Computed values

DFT (PBEsol) gives SbBiN2O [Cc] a shortest center-to-vertex distance in the N coordination polyhedron of 2.097 Å and a longest N–neighbour distance in the first coordination sphere of 2.382 Å.

DFT (PBEsol) predicts that ZnFe2Se4 [Fd-3m] (no spin) (remark: doubtful) has an electronic density of states near the Fermi level (within about 0.4 eV) of 1.042 states/eV per atom.

DFT (PBEsol) predicts that La2V2O9 [C2/m] (at 10 GPa) (remark: doubtful: the gap is so narrow that the bands may be crossed or inverted) has a computed lowest direct band-gap energy E_dir of 0.025 eV.

DFT (PBE) gives NbTiCSi [P4/mmm] (at 3 GPa) a relative volume change of -1.612 %.

SevenNet-l3i5+D3(BJ) (machine-learned potential) gives Na₂La₂Si₃O₁₀ [I4/mmm] a formation enthalpy of -2.8 eV/atom.

DFT (PBEsol) predicts that Al₆TeO₁₂ [R-3] has a hole effective mass mh* harmonically averaged over directions of 1.101 m₀, a Hill-averaged shear modulus GH of 116.8 GPa, a Hill Young's modulus EH of 298.2 GPa, an elastic stiffness c11 of 380.9 GPa, an elastic stiffness c12 of 136.1 GPa and an elastic stiffness c13 of 157.7 GPa.

r2SCAN meta-GGA predicts that a nanosheet of AlN has an effective mass of electrons of 0.53 m₀.

HSE06@PBE gives AgS [Pnma] a computed lowest direct band-gap energy E_dir of 1.689 eV.

DFT (PBEsol) predicts that SiGeO₄ [P2₁] has an effective mass of electrons of 0.55 m₀.

WC gives LaYSc₂O₆ [Pm] (at 3 GPa) a computed lowest direct band-gap energy E_dir of 3.424 eV.

DFT (PBE) predicts that YAH (YAlO₃) has a mass density of 4.536 g cm⁻³, a mean nearest-neighbour distance of 1.946 Å, an a of 3.476 Å, a cell parameter along the c axis of 11.47 Å and a min. NN distance for Al of 1.820 Å. In the lab, YAlO3 (P63/mmc) shows a = 3.68, c = 10.52 Å ((1,0)-type). In the lab, YAlO3 (orthorhombic perovskite, Pnma) shows a density of 5.35 g/cm³.

DFT-LDA predicts that PtAu [Pm-3m] has a cell volume per atom of 16 A^3/atom.

HSE06@PBE predicts that LiAsO₂ [P3m1] has a computed Eg of 2.6 eV.

MACE-MPA-0+D3(BJ) (machine-learned potential) predicts that Pb₂ZrTiO₆ [Cm] has a lowest optical-branch frequency at the BZ center (negative for an imaginary mode) of 26.40 cm-1.

HSE03 predicts that wurtzite MgSe [P63mc] (+3% biaxial strain in the (11-20) plane) has a computed Eg of 3.2 eV. Experiment gives unstrained MgSe (zincblende, F-43m) a band gap of 4.0 eV.

DFT (PBE) gives CaPbO₂ [Pmma] (remark: doubtful: it includes the strain energy of another functional's geometry) a formation enthalpy of -1.9 eV/atom.

PBE+D3(BJ) gives Mo₂PS₂ [R-3m] (at 6 GPa) a relative volume change of -5.951 %.

DFT (PBE) predicts that KLaSn₂O₆ [Amm2] (-1% equibiaxial strain in (010)) has an energy difference ΔE with respect to the unstrained lattice of 2.712 meV per atom and a direction-averaged in-plane stress σip (positive for tension) of -2.934 GPa.

HSE06@PBE predicts that BaMgTe2O7 [Ama2] (+3% uniaxial strain along [100]) has a computed lowest direct band-gap energy E_dir of 3.693 eV.

MACE-MPA-0 (machine-learned potential) predicts that TiVNbCo9 [P4mm] has a formation enthalpy of -0.2 eV/atom.

vdW-DF gives CdInAlO₄ [Imma] (remark: doubtful: it includes the strain energy of another functional's geometry) a formation enthalpy of -2.0 eV/atom.

PBE+SOC predicts that CaMgAsI [Pmm2] (remark: doubtful) has a hole effective mass mh* harmonically averaged over directions of 1.996 m₀.

Stillinger-Weber (force field) gives Zn2SeTe [P3m1] a Hill-averaged shear modulus GH of 32.72 GPa, a Hill Young's modulus EH of 86.13 GPa, an elastic stiffness c11 of 132.3 GPa, an elastic stiffness c12 of 63.27 GPa, an elastic stiffness c13 of 49.14 GPa and an elastic stiffness c33 of 118.7 GPa.

DFT (PBEsol) predicts that a sheet of BiSbSe2Te (-1% biaxial strain in its plane) has an energy difference ΔE with respect to the unstrained lattice of 1.830 meV per atom and an average in-plane stress σ2D (+ tensile, − compressive) of -0.881 N/m.

DFT-LDA predicts that VNbO₄ [Pmma] has a total magnetic moment per atom of 0.3 Bohr magnetons per atom.

DFT (PBEsol) predicts that VNb2WC4 [Pmm2] (on the lattice of TaNb2WC4) has a mean nearest-neighbour distance of 2.223 Å and an average V-site bond length (6 nearest neighbors) of 2.201 Å.

DFT (PBE) gives Al2AsSb [P-4m2] a computed Eg of 0.7 eV.

DFT (PBEsol) predicts that Cu₂PbSnTe₄ [I-4] (+2.4% equibiaxial strain in (100)) has a cell volume per atom of 32 A^3/atom.

optB86b-vdW gives Cu [Fm-3m] a bulk modulus B0 of 150 GPa. As measured, it has a bulk modulus of 135.3 GPa (single crystal, from literature single-crystal elastic constants).

DFT (PBEsol) gives InGaNSb [R3m] (+1.6% equibiaxial strain in (0001)) an electronic density of states near the Fermi level (within about 0.2 eV) of 0.213 states/eV per atom and a direction-averaged in-plane stress σip (positive for tension) of 2.003 GPa.

AM05 gives Cd₂AsBr [P3m1] a Hill-averaged shear modulus GH of 7.08 GPa, a Hill Young's modulus EH of 19.42 GPa, an elastic stiffness c11 of 58.06 GPa, an elastic stiffness c12 of 43.53 GPa, an elastic stiffness c13 of 9.63 GPa and an elastic stiffness c33 of 24.57 GPa.

PBE+D3(BJ) gives WMoS₄ [Pm] a shortest center-to-vertex distance in the W coordination polyhedron of 2.386 Å and a longest W–neighbour distance in the first coordination sphere of 2.782 Å.